Computed values

Q: What does PET-OMat-S (machine-learned potential) give for CdZnTiSe4 [I-4]?
A: The lowest zone-center optical phonon frequency (negative if imaginary) is 49.91 1/cm.

Q: What does PBEsol+D3(BJ) give for C$_{14}$H$_{30}$Cl$_{2}$N$_{4}$O$_{8}$ [#1] (at 1 GPa)?
A: The calculated lowest direct bandgap is 4.891 eV.

Q: What does PBEsol+DMFT give for C10H10Br2N2Pd [C2/m] (-2% biaxial strain in the (100) plane)?
A: The largest persistent d-electron local moment in the paramagnet is 0.017 μB and the maximum equal-time d-shell moment is 0.819 μB.

Q: What does r2SCAN+rVV10 give for SnCdSeTe [#160]?
A: The mass per unit volume is 6.734 g/cm3, the avg. NN distance r$_{NN}$ is 2.962 angstrom, the a is 4.245 angstrom, the lattice constant c is 41.49 angstrom and the avg. 1NN shell distance (Cd site) is 2.923 angstrom.

Q: What does r2SCAN meta-GGA give for InAlPAs [P3m1] (+3% uniaxial strain along [1-100])?
A: The directionally averaged hole effective mass (harmonic mean) is 0.229 m_0, the E$_{strained}$ − E$_{unstrained}$ is 6.782 meV per atom and the uniaxial normal stress (compression negative) is 3.014 GPa.

Task: estimate the r2SCAN meta-GGA result for PtPd$_{2}$Al [#69] (+2% uniaxial strain along [100], other dimensions held).
Answer: electronic density of states near the Fermi level (within about 0.2 eV) 0.536 states/eV per atom, E$_{strained}$ − E$_{unstrained}$ 3.728 meV per atom and uniaxial normal stress (compression negative) 3.963 GPa

Q: What does CHGNet 0.3.0 (machine-learned potential) give for wurtzite zinc sulphide [#186] (-1.5% biaxial strain in the (11-20) plane)?
A: The E$_{strained}$ − E$_{unstrained}$ is 2.560 meV per atom and the average in-plane stress (σ$_{xx}$ + σ$_{yy}$)/2 (tensile > 0) is -1.337 GPa.

Q: What does PET-MAD-S 1.6+D3(BJ) (machine-learned potential) give for C$_{3}$H$_{3}$N$_{7}$O$_{3}$ [#2]?
A: The cell volume per atom is 11 Å³/atom.
Experiment gives it a volume of 10.86 Å³/atom (150 K, diffraction).

Task: estimate the HSE06 hybrid DFT result for ZnS2O7 [P-1].
Answer: calculated band gap 6.9 eV

Task: estimate the HSE06+D3 result for ZrP$_{2}$O$_{6}$H$_{2}$ [#164] (-0.8% biaxial strain in the (0001) plane).
Answer: a 5.400 angstrom, lattice constant c 5.588 angstrom, mass per unit volume 2.956 g/cm3, avg. NN distance r$_{NN}$ 1.518 angstrom, minimum distance from P to its nearest neighbors 1.391 angstrom and maximum distance from P to its first-shell neighbors 1.512 angstrom
In experiments on unstrained ZrP2O6H2 (P-3m1), a = 5.418, c = 5.579 Å (diffraction).

Q: What does DFT-LDA give for KCN (potassium cyanide) [#160] (at 10 GPa)?
A: The calculated lowest direct bandgap is 5.212 eV.

Task: estimate the optB88-vdW result for CuTiF$_{6}$ (copper(II) hexafluorotitanate) [#71] (on the lattice of CuZrF6).
Answer: electronic density of states near the Fermi level (within about 0.2 eV) 0.839 states/eV per atom and maximum local spin moment 0.000 μB

Q: What does r2SCAN meta-GGA give for Pb$_{6}$S$_{5}$Se [#12] (remark: doubtful)?
A: The electron effective mass is 0.17 m_0.

Q: What does PBEsol+DMFT give for Ca$_{3}$HfMn$_{2}$O$_{9}$ [#164]?
A: The largest persistent d-electron local moment in the paramagnet is 2.901 μB and the maximum equal-time d-shell moment is 3.110 μB.

Q: What does GGA-PBEsol give for Pd7Pb [Fm-3m] (at 8 GPa)?
A: The cell volume per atom is 15 Å³/atom.

Task: estimate the HSE06 hybrid DFT result for trigonal Nb2SSeTe2 [P3m1] (ordered, space group P3m1, 10% unlike pairs).
Answer: calculated band gap 0.0 eV